{"compound": "1T-ZrSe2", "space_group": "P-3m1", "system": "on the r2SCAN+rVV10 structure", "method": "an optimally tuned hybrid with spin-orbit coupling", "computed lowest direct bandgap [eV]": 1.74, "experiment": "smallest direct gap 1.61 eV"}